Crystal & Space group & Case & Theory & Remark & Maximum local spin moment [Bohr magnetons] & lab value \\
\hline
Na$_{2}$Mn$_{6}$AgO$_{12}$ & P$\bar{3}$ & - & r2SCAN meta-GGA & - & 3.480 & - \\
A-site-ordered perovskite BaLaCo2O6 & P4/mmm & - & HSE06 hybrid DFT & - & 2.880 & - \\
La$_{3}$Cr$_{3}$Bi$_{4}$ & I$\bar{4}$ & - & GGA-PBE & - & 3.790 & - \\
Mn$_{4}$Pt$_{2}$C & Fd$\bar{3}$m & - & GGA-PBE & - & 3.190 & - \\
CdMnSSe & R3m & +2% biaxial strain in the (0001) plane & r2SCAN meta-GGA & - & 4.355 & - \\
EuIr$_{9}$P$_{5}$ & P6$_{3}$/mmc & - & PBE+U & - & 6.730 & - \\
Tl3CeF6 & Fm-3m & - & HSE06 hybrid DFT & - & 0.906 & - \\
TiVO$_{4}$ & I$\bar{4}$m2 & started as Pmn21 & DFT-LDA & - & 0.777 & - \\
Sr$_{2}$ZrVS$_{6}$ & P$\bar{3}$m1 & - & r2SCAN meta-GGA & - & 0.993 & - \\
double perovskite WMnBa2O6 & - & - & PBE+U & - & 4.600 & ordered moment = 4.5 μB (for Mn, give or take 0.1, at 2 K, by neutron diffraction, on a powder) \\
Sr$_{3}$BVO$_{7}$ & P6$_{3}$mc & - & r2SCAN meta-GGA & - & 0.000 & - \\
VAsCl & Amm2 & -4.5% biaxial strain in the (100) plane & r2SCAN+rVV10 & doubtful & 1.735 & - \\